First-principles data

formula & space group & case & theory & remark & result & measured \\
\hline
Al$_2$Co$_3$Mg & P4/mmm & - & PBEsol & - & E$_{form}$ -0.35 eV/atom & - \\
ordered Hf$_{1.5}$Ti$_{0.5}$Pd & P4mm & - & r2SCAN & without LO-TO splitting & maximum zone-center phonon frequency (no LO-TO splitting) 257 cm^-1 & - \\
AgPdSr$_2$P$_2$ & P$\bar{6}$m2 & - & PBEsol & - & electron-phonon resistivity at 300 K 17.0 micro-ohm cm & - \\
Ag$_2$Cu$_2$ScMg & Imm2 & - & LDA & - & theoretical VBM–CBM gap 0.00 eV & - \\
ZnLi$_2$Sc$_3$ & P4/mmm & - & vdW-DF-cx & doubtful: it includes the strain energy of another functional's geometry & E$_{form}$ 0.03 eV/atom & - \\
GaMn$_2$Si & P4/mmm & using the Mn$_2$AlSi cell parameters & r2SCAN & - & electronic DOS in a window of about ±0.2 eV centered on the Fermi energy 0.680 states/eV per atom; avg. Fermi velocity v$_F$ 3.719 10⁵ m/s; spin polarisation near the Fermi level -23.99 % & - \\
MgV2O6 & C2/m & -1.2% uniaxial strain along [100] & PBEsol & doubtful: a label or description may not fit the structure that was computed; without LO-TO splitting & maximum zone-center phonon frequency (no LO-TO splitting) 999 cm^-1 & unstrained MgV2O6 (C2/m): highest zone-centre phonon 925 cm⁻¹ (powder, Raman) \\
ZnSrO$_2$ & P3$_1$21 & - & HISS & - & average volume per atom 15.0 Å3/atom & ZnSrO2 (Pnma): volume 13.90 Å³/atom (diffraction) \\
AgRu$_2$ & P$\bar{6}$m2 & - & r2SCAN & - & lowest zone-center optical phonon frequency (negative if imaginary) 44.24 cm^-1 & - \\
4H-SiC & - & external pressure of 5 GPa & Tersoff (force field) & - & average volume per atom 10.1 Å3/atom & SiC (R3m) at ambient pressure: volume 10.36 Å³/atom (diffraction) \\
ZnCdGeO$_4$ & Pmc2$_1$ & - & r²SCAN+rVV10 & - & E$_{form}$ -1.53 eV/atom & - \\
PdCoMn$_4$ & P4/mmm & - & PBEsol & doubtful & average volume per atom 12.2 Å3/atom & - \\